ordered In<sub>0.625</sub>Ga<sub>0.375</sub>Te (space group No. 5) by HSE06@PBE → theoretical E<sub>g</sub> 0.45 eV
Cu<sub>6</sub>PbSb (space group No. 123) by MACE-MPA-0 (machine-learned potential) → isotropic shear modulus μ (Hill approximation) 23.55 GPa, polycrystalline Young's modulus (Hill) 65.17 GPa, single-crystal elastic constant C11 129.7 GPa, single-crystal elastic constant C12 75.58 GPa, single-crystal elastic constant C13 75.52 GPa, single-crystal elastic constant C33 128.3 GPa
Hf<sub>2</sub>Zr<sub>3</sub>Al (space group No. 155) by PBEsol → unit-cell parameter a 5.433 angstrom, lattice parameter c 14.82 angstrom, mass per unit volume 8.649 g/cc, average nearest-neighbour interatomic distance 3.026 angstrom
LaYAl<sub>2</sub>O<sub>6</sub> (space group No. 155), +1% (0001) biaxial strain by PBE → hole conductivity effective mass (directional harmonic mean) 0.989 m0, strain energy E<sub>s</sub> 2.702 meV per atom, direction-averaged in-plane stress σ<sub>ip</sub> (positive for tension) 4.272 GPa
Y<sub>3</sub>Sc<sub>3</sub>InN<sub>7</sub> (space group No. 160), under uniaxial strain of +3% in the [0001] direction, other dimensions fixed by PBE (remark: doubtful) → hole conductivity effective mass (directional harmonic mean) 0.426 m0
Ti<sub>2</sub>Ag (space group No. 139) by PBEsol (remark: without LO-TO splitting) → top zone-centre optical mode 297 cm^-1
δ-WN (space group P-6m2) by LDA → volume per atom 10.0 A^3/atom; vs measured: volume 10.23 Å³/atom (diffraction)
ordered Hf<sub>0.4</sub>Ti<sub>0.6</sub>N (space group No. 12), +1% (001) biaxial strain by SCAN → electronic density of states near the Fermi level (within about 0.2 eV) 0.403 states/eV per atom
ordered CdS<sub>0.5</sub>Se<sub>0.5</sub>, atomically thin sheet by HSE06 → theoretical minimum vertical band gap 2.719 eV
Y3In2GaN6 (space group P4mm) by BLYP → theoretical E<sub>g</sub> 0.35 eV
NbTa<sub>2</sub>Ge<sub>2</sub>Si<sub>4</sub> (space group No. 5) by MACE-MPA-0 (machine-learned potential) → E<sub>form</sub> -0.41 eV/atom
CuSiO<sub>3</sub> (copper(II) metasilicate) (space group No. 31), at 1.5 gigapascals by LDA → volume per atom 11.0 A^3/atom; vs measured: CuSiO3 (R-3) at ambient pressure: volume 15.50 Å³/atom (diffraction)
ordered ZnSe<sub>0.25</sub>Te<sub>0.75</sub> (space group No. 160) by PET-OMAD-S (machine-learned potential) → volume per atom 26.6 A^3/atom
HfMo<sub>3</sub>N<sub>4</sub> (space group No. 10), -2% (001) biaxial strain by PBE → longest Mo–neighbour distance in the first coordination sphere 2.209 angstrom, strain along the (001) plane normal 0.991 %
PbCaHf<sub>2</sub>O<sub>6</sub> (space group No. 123) by PBEsol (remark: without LO-TO splitting) → top zone-centre optical mode 855 cm^-1
SrZrO<sub>3</sub> (strontium zirconium oxide) (space group No. 221), at the lattice parameters of SrTiO<sub>3</sub> by AM05 → theoretical E<sub>g</sub> 3.44 eV
CuSn (space group No. 194), at the lattice parameters of AuSn by PET-OMAD-S (machine-learned potential) → lowest zone-center optical phonon frequency (negative if imaginary) 70.26 cm^-1
TiMn<sub>2</sub> (space group No. 194) by SevenNet-0 (machine-learned potential) → volume per atom 12.7 A^3/atom; vs measured: volume 13.38 Å³/atom (diffraction)
SnPbGe<sub>2</sub> (space group No. 25), -2.4% biaxial strain parallel to (100), zero out-of-plane strain by PBEsol → electronic density of states near the Fermi level (within about 0.2 eV) 0.164 states/eV per atom, strain energy E<sub>s</sub> 11.67 meV per atom, direction-averaged in-plane stress σ<sub>ip</sub> (positive for tension) -2.753 GPa
Nb<sub>2</sub>O<sub>5</sub> (niobia) (space group No. 59), +2.25% (010) biaxial strain by r2SCAN → volume per atom 14.4 A^3/atom; vs measured: unstrained Nb2O5 (C2/c): volume 11.91 Å³/atom (diffraction)
CsPbI<sub>3</sub> (caesium lead iodide) (space group No. 140), +2.4% [100] uniaxial strain by AM05 → volume per atom 49.2 A^3/atom; vs measured: unstrained CsPbI3 (Pnma): volume 44.39 Å³/atom (293 K, diffraction)
GeSi<sub>5</sub> (space group No. 44), under uniaxial strain of +3% in the [001] direction, other dimensions fixed by CHGNet 0.3.0 (machine-learned potential) → strain energy E<sub>s</sub> 4.719 meV per atom, tension-positive uniaxial stress 2.163 GPa
HfTaC<sub>2</sub> (space group No. 12), P4/mmm atomic arrangement by r2SCAN → electronic density of states near the Fermi level (within about 0.4 eV) 0.252 states/eV per atom, total energy with respect to the Cm-ordered phase 14.00 meV per atom
ordered W<sub>0.25</sub>Mo<sub>0.75</sub>Se<sub>2</sub> (space group No. 187), +0.5% [1-100] uniaxial strain by rev-vdW-DF2 → volume per atom 21.0 A^3/atom
MoSiC<sub>2</sub> (space group No. 156), under uniaxial strain of +3% in the [0001] direction, other dimensions fixed by PBEsol → theoretical E<sub>g</sub> 0.00 eV
ordered Hf<sub>0.25</sub>Zr<sub>0.75</sub>O<sub>2</sub> (space group No. 25), +2% (010) biaxial strain by PBE → strain energy E<sub>s</sub> 6.196 meV per atom, direction-averaged in-plane stress σ<sub>ip</sub> (positive for tension) 4.021 GPa
InBSb<sub>2</sub> (space group No. 115) by PBE → unit-cell parameter a 4.110 angstrom, lattice parameter c 6.267 angstrom, mass per unit volume 5.790 g/cc, average nearest-neighbour interatomic distance 2.498 angstrom, distance from antimony to the closest atom in its first coordination shell 2.398 angstrom, longest Sb–neighbour distance in the first coordination sphere 2.398 angstrom
Mg3HgSe2Te2 (space group Pmmm) by PET-OMat-S (machine-learned potential) → lowest zone-center optical phonon frequency (negative if imaginary) -35.39 cm^-1
RuCo<sub>2</sub>Si<sub>6</sub> (space group No. 71) by PBEsol → unit-cell parameter a 3.781 angstrom, unit-cell parameter b 5.585 angstrom, lattice parameter c 11.29 angstrom, mass per unit volume 5.397 g/cc, average nearest-neighbour interatomic distance 2.320 angstrom
ordered CdSe<sub>0.2</sub>Te<sub>0.8</sub> (space group No. 160) by PET-OMAD-S (machine-learned potential) → isotropic shear modulus μ (Hill approximation) 13.79 GPa, polycrystalline Young's modulus (Hill) 37.23 GPa, single-crystal elastic constant C11 63.46 GPa, single-crystal elastic constant C12 31.53 GPa, single-crystal elastic constant C13 28.40 GPa, single-crystal elastic constant C33 68.52 GPa
hexagonal gadolinium(III) oxide (space group No. 164) by PBEsol → unit-cell parameter a 3.705 angstrom, lattice parameter c 5.834 angstrom, mass per unit volume 8.677 g/cc, average nearest-neighbour interatomic distance 2.299 angstrom, distance from oxygen to the closest atom in its first coordination shell 2.229 angstrom, longest O–neighbour distance in the first coordination sphere 2.581 angstrom; vs measured: Gd2O3 (Ia-3): density 7630 kg/m³
CaHfLi<sub>2</sub>Sn<sub>4</sub> (space group No. 123) by rev-vdW-DF2 → isotropic shear modulus μ (Hill approximation) 22.20 GPa, polycrystalline Young's modulus (Hill) 57.58 GPa, single-crystal elastic constant C11 70.52 GPa, single-crystal elastic constant C12 34.87 GPa, single-crystal elastic constant C13 31.38 GPa, single-crystal elastic constant C33 90.82 GPa